Q: What does PBEsol+SOC give for Cu2SnO4 (C2/m)?
A: The average DOS within approximately ±0.2 eV of the Fermi level is 0.400 states/eV per atom, the maximum site-projected spin moment is 0.578 μB and the maximum absolute site-resolved orbital moment m_orb is 0.075 μB.

Task: estimate the r2SCAN meta-GGA result for C9H8INO2S (P-1) (P = 6 GPa).
Answer: calculated direct band gap 2.881 eV

Q: What does SCAN+rVV10 give for SnGeSe2 (C2)?
A: The E_f is -0.3 eV/atom.

Q: What does r2SCAN meta-GGA give for RuMo5Cu2 (P-6m2)?
A: The average DOS within approximately ±0.2 eV of the Fermi level is 1.018 states/eV per atom.

Task: estimate the optB88-vdW result for C6H10Cl4N4Pt (P-1).
Answer: electron effective mass 2.42 m0

Task: estimate the MACE-MPA-0 (machine-learned potential) result for TiMnO3 (R3c) (under biaxial strain of -2.4% in the (0001) plane).
Answer: cell volume per atom 11 Å3/atom
As measured, unstrained TiMnO3 (R-3) has a volume of 10.89 Å³/atom (diffraction).

Task: estimate the rMS-RPBEl result for Ti4NbCo5 (P4/mmm) (P = 16 GPa) (remark: doubtful).
Answer: magnetic moment 0.3 μB per atom

Task: estimate the r2SCAN meta-GGA result for Co2AlSi2 (P-3m1) (under biaxial strain of -1% in the (0001) plane).
Answer: average DOS within approximately ±0.2 eV of the Fermi level 0.272 states/eV per atom, strain energy per atom 3.066 meV/atom and mean in-plane stress σ∥ (positive = tensile) -4.043 GPa